compound, space group, system, functional, remark, result, measured
BT2 (BaTi2O5), C2/m, -, r²SCAN, -, D_calc 5.11 g/cc; E_compound − E_competing phases 8 meV/atom; cohesive energy (E_coh) 6.59 eV per atom, "BaTi2O5 (monoclinic, C2): density = 5.2 g/cm³ (single crystal)"
BiRhO3, Pnma, -, r²SCAN, without LO-TO splitting, top zone-centre optical mode 583 1/cm, -
YScC, R3m, -, r²SCAN, -, maximum on-site magnetic moment 0.03 μB; magnetisation μ0M 0.04 T; Fermi-level spin polarization magnitude 3 %; ferromagnetic stabilization energy relative to the lowest competing magnetic order 36 meV per magnetic atom, -
vacancy-ordered double perovskite cesium palladium(IV) bromide, -, -, "r²SCAN+rVV10, averaged at 300 K", -, avg. mh* 1.654 m_0, -
LiIn2P2, R-3m, -, "r²SCAN+rVV10 with independent particles and r²SCAN+rVV10's gap, where absorption reaches 1 per μm", -, absorption onset (α = 1 μm⁻¹) 1.24 eV, -
Sr2PtH6, Fm-3m, -, r²SCAN, -, formation enthalpy -0.53 eV per atom, -
NaScS2, R-3m, carriers: holes, "PBEsol, with the gap widened to HSE06's", -, electronic dielectric constant with a scissor shift to the HSE06 band gap 5.3; static dielectric constant with the band gap corrected to the HSE06 value 16.7, -
tetragonal magnesium dihydride, -, -, HSE, -, mean atomic volume 10.1 Å^3/atom, volume = 10.27 Å³/atom (diffraction)
BiO(HCO2), P21/m, -, r²SCAN, -, formation enthalpy -1.08 eV per atom, -
Sc2BeZn, Fm-3m, -, r²SCAN, -, intrinsic resistivity at 300 K 24.1 μΩ cm, -
MgS2, Pnnm, -, HSE, -, calculated smallest direct gap 3.04 eV, -
Sn2SbPS6, Cmc2_1, -, r²SCAN+rVV10, -, formation enthalpy -0.33 eV per atom, -
NaBiP2Se6, P2_1, -, HSE, -, calculated bandgap energy 2.46 eV, -
PbTiF6, R-3, -, r²SCAN, -, ω_max(Γ) without LO-TO splitting 617 1/cm, -
NbWNO7, Imm2, -, r²SCAN, -, D_calc 5.46 g/cc; E_compound − E_competing phases 156 meV/atom; cohesive energy (E_coh) 5.73 eV per atom, -
LaRhIn2, Cmcm, -, r²SCAN, -, mean atomic volume 23.2 Å^3/atom, volume = 22.85 Å³/atom (diffraction)